Calculated properties

Within HLE17, Ba2CaZnO4 [Cmmm] is found to have a hole mass (harmonic mean over directions) of 1.242 m_e.

fluorite-type cobalt disilicide [#225] was studied in GFN1-xTB (tight binding), where its volume equals 13.7 Å³/atom. In the lab, it shows a volume of 12.87 Å³/atom (diffraction).

Within rVV10, Cu5SbTe2 [#139] (on the lattice of Ni5SbTe2) is found to have a lowest optical phonon at the zone centre (negative if imaginary) of 55.10 cm⁻¹.

PbCa3S4 [#123] was studied in DFT-PBEsol, where its volume equals 23.3 Å³/atom.

Rh3Cu [#123] was studied in DFT-r2SCAN, where its resistivity times mean free path, ρλ (in the basal plane) equals 5.507 10⁻¹⁶ Ω m² and its resistivity times mean free path, ρλ (along c) equals 8.209 10⁻¹⁶ Ω m².

RhHfP [#216] was studied in DFT-r2SCAN, where its calculated smallest direct gap equals 1.255 eV.

quaternary Heusler AlNiCoMn was studied in DFT-r2SCAN, where its volume equals 11.8 Å³/atom.

Within DFT-r2SCAN, CrCoN2 [#186] is found to have a volume of 8.4 Å³/atom.

SrLa2AlC [P4/mmm] was studied in optB86b-vdW, where its density of states within about 0.2 eV of the Fermi level equals 1.145 states/eV per atom.

Within rVV10, InNi2F8 [#12] (on the lattice of Pd2InF8) (remark: doubtful) is found to have a lowest optical phonon at the zone centre (negative if imaginary) of 77.63 cm⁻¹.

Within DSH, K2Ba2BiSb [P-4m2] (-1.5% biaxial strain in the (100) plane) is found to have a calculated band gap of 1.90 eV.

Within r2SCAN+SOC, GaInSe2 [#11] is found to have an energy of formation of -0.53 eV/atom.

Zn3CaSeTe3 [#160] (at 6 GPa) was studied in DFT-HSE06, where its calculated smallest direct gap equals 2.636 eV.

Within DFT-PBEsol, Ba2C3 [#58] is found to have a hole mass (harmonic mean over directions) of 1.001 m_e, a shear modulus (Hill average) of 16.11 GPa, a Young's modulus (Hill average) of 43.84 GPa, a Poisson's ratio (Hill average) of 0.360 and a longitudinal speed of sound in a polycrystal of 4.015 km/s.

Within DFT (LDA), Ge4TeSSe6 [#156] (remark: doubtful: the cell and its end members may not have kept one structure) is found to have an energy of mixing from Ge2SSe3 and Ge2TeSe3 in the P-3m1 structure of 6.530 meV/atom.

Within r2SCAN-L, scandium(III) selenide [#12] is found to have an energy relative to the R-3 structure of -15.76 meV/atom.

CoYSi [#129] was studied in revTPSS, where its net moment equals 0.03 μB/atom.

Within DFT-r2SCAN, AuV [#123] (on the lattice of VPt) is found to have a mean distance to the nearest neighbour of 2.684 Å and a mean distance from the Au site to its 12 nearest neighbours of 2.706 Å.

VRbSe2 [#119] was studied in OFR2, where its net moment equals 0.50 μB/atom.

Na2AgI3 [Immm] was studied in r2SCAN+D4 (remark: doubtful: it includes the strain energy of another functional's geometry), where its energy of formation equals -1.23 eV/atom.

Within DFT-r2SCAN, Zn2AgCuRb2Se4 [#12] (-1.6% uniaxial strain along [100]) is found to have an energy relative to the unstrained cell of 0.645 meV/atom and a uniaxial stress, positive in tension of -0.479 GPa.

Within PET-OMat-S (machine-learned potential), GaAuLaCa [#216] is found to have a shear modulus (Hill average) of 20.41 GPa, a Young's modulus (Hill average) of 54.17 GPa, an elastic constant C11 of 69.09 GPa, an elastic constant C12 of 43.68 GPa, an elastic constant C44 of 28.05 GPa and a Poisson's ratio (Hill average) of 0.327.

NiNb2Si2 [#71] was studied in DFT-PBEsol, where its bulk modulus equals 216 GPa.

MoZnN2 [#194] (+0.75% biaxial strain in the (10-10) plane) was studied in DFT-PBEsol, where its volume equals 9.7 Å³/atom.

BiCdCsBr6 [#149] was studied in SOGGA (remark: doubtful), where its mean electron mass equals 0.88 m_e.

SnPtTe3S [#156] (-1% uniaxial strain along [11-20]) was studied in rVV10, where its volume equals 27.0 Å³/atom.

Within rVV10, CuSr2I6 [#12] is found to have a net moment of 0.08 μB/atom.

Within r2SCAN-L, InAgAuCu [#119] is found to have a volume of 17.3 Å³/atom.

zinc aluminum selenide [#82] was studied in MS1, where its energy relative to the P-42m structure equals -11.33 meV/atom.

L12 NbRu3 [Pm-3m] (+2% uniaxial strain along [001], other dimensions held) was studied in SCAN+rVV10, where its density of states within about 0.2 eV of the Fermi level equals 1.032 states/eV per atom, its mean Fermi velocity equals 5.056 10⁵ m/s, its energy relative to the unstrained cell equals 7.819 meV/atom and its uniaxial stress, positive in tension equals 8.675 GPa.

Within PET-MAD-S 1.6 (machine-learned potential), Ga2Cu2Te3S [#5] is found to have a transverse speed of sound in a polycrystal of 2.187 km/s and an elastic Debye temperature of 248.7 K.

rhombohedral lanthanum orthoferrite [#167] (-1.2% biaxial strain in the (0001) plane) was studied in DFT-HSE06, where its largest spin moment on one atom equals 4.181 μB. When unstrained LaFeO3 (orthorhombic perovskite, Pnma) is measured, the ordered moment is 4.6 μB (for Fe).